{"compound": "(11-20)-oriented rhombohedral BeHgS4Zn2 surface", "space_group": "R3m", "system": "9.4 Å film", "method": "vdW-DF2", "computed band gap [eV]": 1.59}
{"compound": "tetragonal Br2Cs2I2Sn", "space_group": "I4/mmm", "method": "LDA", "computed band gap [eV]": 0.83}
{"compound": "AgCu5", "space_group": "Cmmm", "method": "HISS", "computed band gap [eV]": 0.00}
{"compound": "orthorhombic Se2TaTe2", "space_group": "Pma2", "method": "HLE17", "computed band gap [eV]": 0.00}
{"compound": "(001)-oriented tetragonal GeO6Ti2 surface", "space_group": "P4_2/mnm", "system": "8.8 Å film", "method": "HISS", "computed band gap [eV]": 4.02}
{"compound": "(010)-oriented triclinic S5Sc5Se surface", "space_group": "P-1", "system": "16.4 Å film", "method": "r2SCAN", "computed band gap [eV]": 0.00}
{"compound": "AlGa2Ni2", "system": "slab cut parallel to the (11-20) plane, about 8 Å thick (on the ordered crystal's own axes), with Si for the outermost Al", "method": "HISS", "computed band gap [eV]": 0.00}
{"compound": "Mn2TiSe4", "space_group": "Cm", "system": "(010) surface, 8.7 Å film", "method": "HSE06", "computed band gap [eV]": 0.00}
{"compound": "GdRu2B2", "space_group": "Fddd", "system": "(001) surface, 4.9 Å film", "method": "HSE06", "computed band gap [eV]": 0.00}
{"compound": "La2Co4SiGeN2", "space_group": "Amm2", "method": "HSEsol", "computed band gap [eV]": 0.00}
{"compound": "TaIrGe", "space_group": "P-43m", "measured": "TaIrGe (cubic half-Heusler (LiAlSi-type), F-43m): band gap = 1.64 eV (ceramic, 300 K, UV-vis diffuse reflectance)", "method": "r2SCAN", "computed band gap [eV]": 0.00}
{"compound": "(100)-oriented AlO3Sc perovskite surface", "space_group": "Pnma", "system": "10.4 Å film", "method": "HISS", "computed band gap [eV]": 5.69}
{"compound": "(0001)-oriented rhombohedral Co2Se3 surface", "space_group": "R-3c", "system": "10.3 Å film", "method": "PBEsol", "computed band gap [eV]": 0.00}
{"compound": "(11-20)-oriented hexagonal Mo3Ru5 surface", "space_group": "P-6m2", "system": "4.1 Å film", "method": "HSE06", "computed band gap [eV]": 0.00}
{"compound": "LaY4Au5", "system": "(110) film, about 10 Å thick, with Ag for the outermost Au", "method": "HSE06", "computed band gap [eV]": 0.00}
{"compound": "orthorhombic CoSnZn", "space_group": "Ama2", "method": "HSE06", "computed band gap [eV]": 0.00}
{"compound": "orthorhombic CdPb3SeTe3", "space_group": "Amm2", "method": "HISS", "computed band gap [eV]": 0.62}
{"compound": "(001)-oriented monoclinic BiIrO4 surface", "space_group": "P2_1/c", "system": "3.7 Å film", "method": "HSE06", "computed band gap [eV]": 1.80}
{"compound": "tetragonal Ga3Mn", "space_group": "P4_2/mnm", "method": "PBEsol+SOC", "computed band gap [eV]": 0.00}
{"compound": "Zr3Au2Zn4", "space_group": "C2/m", "system": "(001) surface, 14.0 Å film", "method": "HSE06", "computed band gap [eV]": 0.00}
{"compound": "(110)-oriented tetragonal CuMn4Ti5 surface", "space_group": "P4/mmm", "system": "4.2 Å film", "method": "r2SCAN", "remark": "doubtful", "computed band gap [eV]": 0.00}
{"compound": "(100)-oriented tetragonal MoN4Ti4 surface", "space_group": "I4/m", "system": "9.9 Å film", "method": "HSE06", "computed band gap [eV]": 0.00}
{"compound": "(10-10)-oriented trigonal IrPt2 surface", "space_group": "P-3m1", "system": "21.5 Å film", "method": "PBEsol", "computed band gap [eV]": 0.00}
{"compound": "Pd8Sn", "space_group": "I4/mmm", "system": "(110) surface, 11.7 Å film", "method": "HSE06", "computed band gap [eV]": 0.00}
{"compound": "(11-20)-oriented hexagonal Ni5Pd surface", "space_group": "P-6m2", "system": "7.6 Å film", "method": "HISS", "computed band gap [eV]": 0.00}
{"compound": "(100)-oriented tetragonal AlBaCuSi2 surface", "space_group": "I-4m2", "system": "4.3 Å film", "method": "r2SCAN+rVV10", "computed band gap [eV]": 0.00}
{"compound": "tetragonal AlNi5S2", "space_group": "I4/mmm", "method": "mBEEF", "computed band gap [eV]": 0.00}
{"compound": "monoclinic Bi6S2Se4Te3", "space_group": "Cm", "method": "PBEsol0", "computed band gap [eV]": 2.19}
{"compound": "(11-20)-oriented rhombohedral Ag2SrZn surface", "space_group": "R3m", "system": "9.1 Å film", "method": "MS-B86bl", "computed band gap [eV]": 0.00}
{"compound": "(10-11)-oriented rhombohedral Pd3Pt3Rh surface", "space_group": "R-3", "system": "11.4 Å film", "method": "HSE06", "computed band gap [eV]": 0.00}
{"compound": "Ta4WCr", "space_group": "P4/mmm", "system": "(110) surface, 6.7 Å film", "method": "HSE06", "computed band gap [eV]": 0.00}
{"compound": "(10-10)-oriented hexagonal AlIn2La6 surface", "space_group": "P-62m", "system": "21.9 Å film", "method": "HSE12s", "computed band gap [eV]": 0.00}